Computed values

cubic AgCu7 (space group Fm-3m, cubic) by HSE06 (remark: without LO-TO splitting) => highest Γ-point phonon frequency 242 cm^-1
tetragonal AlPd6Mo (space group P4/mmm, tetragonal) by PBEsol (remark: without LO-TO splitting) => highest Γ-point phonon frequency 244 cm^-1
monoclinic Fe2Y2CSi2 (space group C2/m, monoclinic), at 1.5 GPa by r2SCAN (remark: without LO-TO splitting) => highest Γ-point phonon frequency 867 cm^-1
orthorhombic PbMgCa (space group Pnma, orthorhombic) by r2SCAN (remark: without LO-TO splitting) => highest Γ-point phonon frequency 242 cm^-1
monoclinic Al2SSe2 (space group Cc, monoclinic), on the lattice of Ga2SSe2 by PBEsol (remark: without LO-TO splitting) => highest Γ-point phonon frequency 483 cm^-1
La3NiAg2 (space group P4/mmm), on the lattice of Y3NiAg2 by r2SCAN (remark: without LO-TO splitting) => highest Γ-point phonon frequency 142 cm^-1
tetragonal PbSn2Si5 (space group P-42m, tetragonal), -2.25% uniaxial strain along [001], other dimensions held by GFN1-xTB (tight binding) (remark: without LO-TO splitting) => highest Γ-point phonon frequency 437 cm^-1
tetragonal CrMoN (space group P4/nmm, tetragonal) by HSE12s (remark: without LO-TO splitting) => highest Γ-point phonon frequency 591 cm^-1
monoclinic ordered In2Si1.5Ge0.5O7 (space group Pm, monoclinic) by PBEsol (remark: without LO-TO splitting) => highest Γ-point phonon frequency 1036 cm^-1
cubic In2Zr6N (space group Fm-3m, cubic) by PET-OMAD-S (machine-learned potential) (remark: without LO-TO splitting) => highest Γ-point phonon frequency 518 cm^-1
Fe3PtN (space group Pm-3m) by PBEsol (remark: without LO-TO splitting) => highest Γ-point phonon frequency 626 cm^-1
tetragonal ordered Ba3In0.5Ga0.5O5 (space group I-42m, tetragonal) by PBEsol (remark: without LO-TO splitting) => highest Γ-point phonon frequency 618 cm^-1
tetragonal AlLa4Mg (space group P4/mmm, tetragonal) by PBEsol (remark: without LO-TO splitting) => highest Γ-point phonon frequency 210 cm^-1
tetragonal ordered ScTa0.5Nb0.5Ge (space group P-4m2, tetragonal) by MACE-MPA-0 (machine-learned potential) (remark: without LO-TO splitting) => highest Γ-point phonon frequency 221 cm^-1
tetragonal ScSi2TaO8 (space group I-4, tetragonal) by PBEsol (remark: without LO-TO splitting) => highest Γ-point phonon frequency 881 cm^-1
alpha-diplatinum silicide by LDA (remark: without LO-TO splitting) => highest Γ-point phonon frequency 348 cm^-1
Be4CdZn3S8 (space group P3m1) by PET-MAD-S 1.6 (machine-learned potential) (remark: without LO-TO splitting) => highest Γ-point phonon frequency 659 cm^-1
hexagonal copper(II) sulfide (space group P63mc, hexagonal) by PBEsol (remark: without LO-TO splitting) => highest Γ-point phonon frequency 333 cm^-1 [experimental value: CuS (hexagonal covellite, P63/mmc): highest zone-centre phonon = 474.6 cm⁻¹ (powder, nanostructure, Raman spectroscopy)]
tetragonal ordered MgSn0.5Si0.5N2 (space group I-42m, tetragonal), -1.5% uniaxial strain along [100] by r2SCAN (remark: without LO-TO splitting) => highest Γ-point phonon frequency 784 cm^-1
Ba3Se2Te (space group P-3m1) by N12 (remark: without LO-TO splitting) => highest Γ-point phonon frequency 145 cm^-1
rhombohedral ordered Mg0.25Cd0.5Hg0.25O (space group R3m, rhombohedral) by PET-OMat-S (machine-learned potential) (remark: without LO-TO splitting) => highest Γ-point phonon frequency 551 cm^-1
montroydite (mercuric oxide) (space group Pnma, orthorhombic), +2% biaxial strain in the (001) plane, other dimensions held by r2SCAN+D3(BJ) (remark: without LO-TO splitting) => highest Γ-point phonon frequency 600 cm^-1
rhombohedral Zn3SnSe4 (space group R3m, rhombohedral) by HSE06 (remark: without LO-TO splitting) => highest Γ-point phonon frequency 220 cm^-1
tetragonal BiCu2LaO2S2 (space group P4mm, tetragonal) by r2SCAN (remark: without LO-TO splitting) => highest Γ-point phonon frequency 457 cm^-1
tetragonal CuSrSbF (space group P4/nmm, tetragonal) by PBEsol (remark: without LO-TO splitting) => highest Γ-point phonon frequency 305 cm^-1
Ti7GaN2 (space group Fm-3m) by SevenNet-0 (machine-learned potential) (remark: without LO-TO splitting) => highest Γ-point phonon frequency 459 cm^-1
monoclinic AlAg2 (space group P21/m, monoclinic) by PBEsol (remark: without LO-TO splitting) => highest Γ-point phonon frequency 269 cm^-1
VSTe (space group P-6m2) by r2SCAN+D3(BJ) (remark: without LO-TO splitting) => highest Γ-point phonon frequency 396 cm^-1
rhombohedral Au3La3SbP2H3 (space group R3, rhombohedral), on the lattice of La3Au3SbAs2H3 by r2SCAN (remark: without LO-TO splitting) => highest Γ-point phonon frequency 1230 cm^-1
CoTe (space group P63/mmc), on the lattice of CrTe by HSE06 (remark: doubtful; without LO-TO splitting) => highest Γ-point phonon frequency 172 cm^-1
moncheite (platinum ditelluride), -1% uniaxial strain along [11-20] by PET-OMat-S (machine-learned potential) (remark: without LO-TO splitting) => highest Γ-point phonon frequency 172 cm^-1
monoclinic MgSrBaTeO6 (space group Cm, monoclinic) by r2SCAN (remark: doubtful; without LO-TO splitting) => highest Γ-point phonon frequency 753 cm^-1